Simulation summary

- TiMnGa4 [#123], hafnium at the titanium position, 1 out of 4: r2SCAN ΔE_sub 0.65 eV
- orthorhombic NiGe [Pnma], (010) surface, 5.1 Å film: LDA (remark: doubtful: it includes the strain energy of another functional's geometry) specific surface energy 1.74 J/m²
- ordered In0.1Al0.9Sb [#1], neutral aluminum vacancy (site 9 of 9), 40-atom supercell, referenced to the pure elements: PBEsol (remark: doubtful) ΔE_f 2.17 eV
- PtMn [P4/mmm], Mg substituting for Mn, 1 in 16: r2SCAN average DOS within approximately ±0.4 eV of the Fermi level 0.333 states/eV per atom, spin polarization near the Fermi level -0.42 %, total magnetic moment per cell 4.608 μB, largest on-site spin moment 4.143 μB
- (001) NbCo surface [#62], 10.0 Å slab: HISS (remark: doubtful: it includes the strain energy of another functional's geometry) specific surface energy 2.72 J/m²
- Cd2Zn4S3Se3 [#156], neutral sulfur interstitial, 48-atom host supercell: optB88-vdW calculated width of the largest electronic gap close to E_F 0.558 eV, calculated E_gap (HOMO-LUMO) 0.558 eV
- ScZrCu4Ga2 [P-6m2], (11-20) surface, 4.2 Å film: PBEsol specific surface energy 1.68 J/m²
- SrSbO2Cl [#63]: HSE06 enthalpy of formation -2.17 eV atom⁻¹
- SbSe2 [C2/m], sheet, 2 layers: LDA valence band maximum below the vacuum level 4.90 eV
- MnRhNiGa [#216]: MACE-MPA-0 (machine-learned potential) (remark: without LO-TO splitting) highest phonon wavenumber at q = 0 (without LO–TO splitting) 205 cm⁻¹
- (001) ordered Sn0.25Ge0.75 surface [#63], 4.2 Å film with H-terminated surfaces: optB88-vdW conduction band minimum below the vacuum level 3.64 eV
- ZnCdMnNbO6 [P1]: PBEsol bulk modulus 139 GPa
- RuBi2O6 [#12]: PBEsol average DOS within approximately ±0.4 eV of the Fermi level 0.335 states/eV per atom
- (11-20) MgZn2P2 surface [#164], 7.8 Å slab: WC (remark: doubtful: it includes the strain energy of another functional's geometry) specific surface energy 0.87 J/m²
- calcium aluminum silicon nitride (CaAlSiN3) [#4]: N12-SX calculated electronic band gap 4.79 eV [measured: CaAlSiN3 (orthorhombic, Cmc21): band gap = 4.91 eV]
- Sr2Ni4Ga3Sn [#21], mercury at the gallium position (4-fold site), 1 out of 9: HSE06 average DOS within approximately ±0.4 eV of the Fermi level 0.419 states/eV per atom
- Sr2Pt3Zn6, (10-10)-oriented film, ~13 Å thick, indexed on the ordered crystal's axes, outermost Pt replaced by Au: LDA work function φ 3.77 eV
- ordered GaP0.25Sb0.75 [#215]: LDA volume per atom 25.8 Å^3/atom
- (001) Ag4Cu surface [#15], 4.6 Å slab: PBEsol work function φ 4.72 eV
- La5AgPb3 [P63/mcm]: r2SCAN elastic modulus C33 58.81 GPa, elastic modulus C44 26.72 GPa, ν (Hill average) 0.290, longitudinal wave velocity of the polycrystalline aggregate 3.187 km/s, polycrystalline transverse sound velocity 1.732 km/s, elastic Debye temperature θ_D 180.1 K [measured: Debye temperature = 142 K (from the low-temperature heat capacity, on a single crystal)]
- (11-20) IrRh2Ni2Al5 surface [#160], 8.3 Å slab: HSE12s average DOS within approximately ±0.2 eV of the Fermi level 0.338 states/eV per atom
- (11-20) Ru3RhPt2 surface [#156], 5.4 Å slab: r2SCAN average DOS within approximately ±0.2 eV of the Fermi level 1.538 states/eV per atom
- (100) AgIn8 surface [#139], 4.9 Å slab: HSE06 (remark: doubtful) average DOS within approximately ±0.2 eV of the Fermi level 0.675 states/eV per atom
- Pd2SnPbF12 [#166]: BLYP (remark: doubtful: it includes the strain energy of another functional's geometry) enthalpy of formation -1.73 eV atom⁻¹